Simulation summary

Ti3Zn in Pmm2 (+1.5% biaxial strain in the (001) plane, other dimensions held) was studied in GGA-PBEsol, where its mean nearest-neighbour (NN) spacing equals 2.789 angstrom, its smallest first-neighbour distance of zinc equals 2.763 angstrom and its first-shell Zn bond distance (max.) equals 2.890 angstrom.
Within GGA-PBE, ThCr2Si2-type BaCo2As2 ((001)-layered antiferromagnetic order) is found to have a magnetic moment of 0.00 μB per atom.
Within GGA-PBEsol, Ga3AlAs4 in Cm (+0.5% biaxial strain in the (001) plane) is found to have a strain-induced change in total energy of 0.461 meV/atom and an avg. in-plane stress (+ = tension) of 0.648 GPa.
Within DFT-LDA, Nb3Ga2 in #127 is found to have a density of electronic states g(E) within roughly 0.2 eV on either side of the Fermi level of 0.404 states/eV per atom.
Within vdW-DF-cx, LiSbTe2 in P-3m1 (-1% uniaxial strain along [0001]) (remark: without LO-TO splitting) is found to have a highest optical phonon frequency at Γ of 294 cm-1.
Within GGA-PBEsol, SnGe in #119 ((110) in-plane biaxial strain of +0.5%) is found to have a density of electronic states g(E) within roughly 0.2 eV on either side of the Fermi level of 0.459 states/eV per atom and an average band velocity magnitude at EF of 12.09 10⁵ m/s.
Within PET-OMat-S (machine-learned potential), HgZnSe2 in #160 ((0001) in-plane biaxial strain of +2%) is found to have a lowest optical phonon frequency at Γ (imaginary shown as negative) of 32.73 cm-1.
MnPd5Ni6 in #123 was studied in GGA-PBEsol, where its V/N equals 12.4 Å³/atom.
Within PBE+D3(BJ), Pt2Mo2Se5Te3 in #156 is found to have a formation energy per atom of -0.22 eV per atom.
Zn5MnSe2Te4 in Cm was studied in GGA-PBE, where its magnetic moment equals 0.42 μB per atom.
Within DFT-LDA, MnV2RuO6 in R3 is found to have a density of electronic states g(E) within roughly 0.2 eV on either side of the Fermi level of 0.721 states/eV per atom, a spin polarization around the Fermi energy of 68.90 % and a maximum atom-resolved spin moment of 3.713 Bohr magnetons.
Within GGA-PBE, AlSc2N3 in Immm (+1% uniaxial strain along [001]) is found to have a strain-induced change in total energy of 1.227 meV/atom and a uniaxial tensile stress (negative in compression) of 3.853 GPa.
Cu2ZrP2 in P-3m1 (+1.6% biaxial strain in the (0001) plane) was studied in GGA-PBE, where its calculated Eg equals 0.00 eV.
Al2AsSb in #160 (uniaxial strain ε = +1% along [11-20]) was studied in GGA-PBEsol, where its lowest optical phonon frequency at Γ (imaginary shown as negative) equals 55.79 cm-1.
Hf2Si3C5 in #160 was studied in GGA-PBE, where its V/N equals 12.7 Å³/atom.
Within DFT-LDA, KScTi2O6 in #225 is found to have a V/N of 11.0 Å³/atom.
ScAl3N4 in Pm-3m was studied in PW91, where its V/N equals 9.4 Å³/atom.
MnFe3 in #221 was studied in GGA-PBE (remark: doubtful), where its formation energy per atom equals 0.12 eV per atom.
Within MACE-MPA-0 (machine-learned potential), β-silicon nitride is found to have a total energy with respect to the I-43d structure of -118.9 meV/atom.
Within GGA-PBEsol, Zn4SSeTe2 in P-42m is found to have an a of 5.795 angstrom, a c-axis length of 5.765 angstrom, a ρ of 5.384 g/cm3 and a mean nearest-neighbour (NN) spacing of 2.441 angstrom.
Ba3ZnP2S in #123 was studied in GGA-PBE, where its a equals 4.664 angstrom, its c-axis length equals 10.93 angstrom, its ρ equals 3.991 g/cm3, its mean nearest-neighbour (NN) spacing equals 2.749 angstrom, its smallest first-neighbour distance of barium equals 3.112 angstrom and its first-shell Ba bond distance (max.) equals 3.301 angstrom.
Bi2S3 (bismuth sulfide) in #166 (+2% uniaxial deformation along [11-20], cell otherwise fixed) was studied in PBEsol+D3(BJ), where its calculated Eg equals 0.24 eV. Experimentally, unstrained Bi2S3 (phase not stated) has a band gap of 1.3 eV (direct, approximate).
Within GGA-PBEsol, La2Co3 in Cmce (+0.8% uniaxial strain along [001]) is found to have a magnetic moment of 0.35 μB per atom.
Within PET-OMAD-S (machine-learned potential), AgLi3H8N4 in #82 is found to have a formation energy per atom of -0.41 eV per atom.
Within HSE03, hexagonal cesium magnesium chloride (+1.5% uniaxial deformation along [0001], cell otherwise fixed) is found to have a calculated Eg of 6.15 eV. Measurements on unstrained CsMgCl3 (P63/mmc) find a band gap of 8.5 eV.
YGa3 in #221 was studied in r²SCAN, where its ρ equals 6.460 g/cm3, its mean nearest-neighbour (NN) spacing equals 3.003 angstrom, its a equals 4.247 angstrom and its average distance from the Y site to its 12 nearest neighbors equals 3.003 angstrom.
TaMo5 in P2/m was studied in PET-OMAD-S (machine-learned potential), where its lowest optical phonon frequency at Γ (imaginary shown as negative) equals 114.1 cm-1.
Within PET-OMAD-S (machine-learned potential), Cd2SeTe in #160 is found to have a lowest optical phonon frequency at Γ (imaginary shown as negative) of 27.35 cm-1.
Within r²SCAN, LaZn2 in Imma (at 2 GPa) is found to have a density of electronic states g(E) within roughly 0.2 eV on either side of the Fermi level of 0.718 states/eV per atom.
Within Stillinger-Weber (force field), HgZnSSe in #156 ((11-20) in-plane biaxial strain of +0.5%) is found to have a V/N of 23.9 Å³/atom.
Within LDA+SOC, MgZnSeTe in #156 is found to have a calculated Eg of 1.17 eV.
Within r²SCAN, Ge3N2P2 in Pm (+2% biaxial strain in the (001) plane) is found to have a density of electronic states g(E) within roughly 0.4 eV on either side of the Fermi level of 0.134 states/eV per atom.